First-principles data

MoSi2-type PdZr2 / r²SCAN-L / volume per atom: 20.2 A^3/atom [measured: volume = 19.87 Å³/atom (diffraction)]
Ti2MnFePt4 in Cmmm / DFT-r2SCAN / formation enthalpy: -0.82 eV atom⁻¹
Pd4TiW in No. 123 / DFT-r2SCAN / formation enthalpy: -0.27 eV atom⁻¹
RhV8 in No. 139 / PET-OMat-S (machine-learned potential) / volume per atom: 13.4 A^3/atom
ZrNbSe4 in I-4m2 / DFT-r2SCAN / formation enthalpy: -1.05 eV atom⁻¹
P2Te5 in No. 43 / DFT-PBEsol / volume per atom: 36.1 A^3/atom
Ge2LaPdSi in No. 107 / optB88-vdW / volume per atom: 20.5 A^3/atom
AlGa3S2Se2 in No. 6 / rVV10 (remark: doubtful) / me*: 0.13 m_e
BP2Sb in No. 156 / DFT-HSE06 / density of states N(E) averaged over approximately EF ± 0.2 eV: 0.284 states/eV per atom
Cl4GeSi in No. 31, under biaxial strain of +3% in the (100) plane, other dimensions fixed / DFT (LDA) / strain energy per atom: 3.371 meV/atom / average in-plane stress (σxx + σyy)/2 (tensile > 0): 0.634 GPa
HfRuC in P-62m / MS0 / formation enthalpy: -0.27 eV atom⁻¹
Cu2HgSSeSiTe2 in No. 8, under +2.4% shear between [001] and [010] / WC (remark: doubtful: the gap is so narrow that the bands may be crossed or inverted) / computed bandgap energy: 0.08 eV
Na2S4SnZr in No. 10 / DFT-r2SCAN / S-site bond length averaged over the 6 nearest neighbours: 2.809 Å
CTaV in No. 11 / vdW-DF2 / density of states N(E) averaged over approximately EF ± 0.2 eV: 0.430 states/eV per atom
LuNbS4 in No. 15 / DFT-r2SCAN / formation enthalpy: -1.51 eV atom⁻¹
Cu2MgS4Si in No. 121 / DFT-r2SCAN / volume per atom: 18.6 A^3/atom [measured: Cu2MgS4Si (Pmn21): volume = 18.83 Å³/atom (293 K, diffraction)]
Hg2Se4TeZn3 in No. 160, -0.5% (0001) biaxial strain / Hartree-Fock / strain energy per atom: 0.450 meV/atom / average in-plane stress (σxx + σyy)/2 (tensile > 0): -0.509 GPa
Cu10GeSn in No. 12 / DFT-HSE06 / formation enthalpy: -0.01 eV atom⁻¹
Ca2Se3Y in No. 12 / DFT-PBEsol / volume per atom: 24.3 A^3/atom
MgZn2CdS2Se2 in Pm / evGW0@r²SCAN / computed bandgap energy: 2.94 eV
NbIrPb in F-43m / PET-OMat-S (machine-learned potential) / formation enthalpy: -0.12 eV atom⁻¹
Ag2In2S3Se in No. 5, +0.5% (001) biaxial strain / DFT-r2SCAN (remark: without LO-TO splitting) / highest Γ-point phonon frequency: 316 cm-1
IrRbSe2 in No. 166 / GAM / computed bandgap energy: 0.93 eV
LuIr3B2 in P6/mmm / OFR2 / formation enthalpy: -0.68 eV atom⁻¹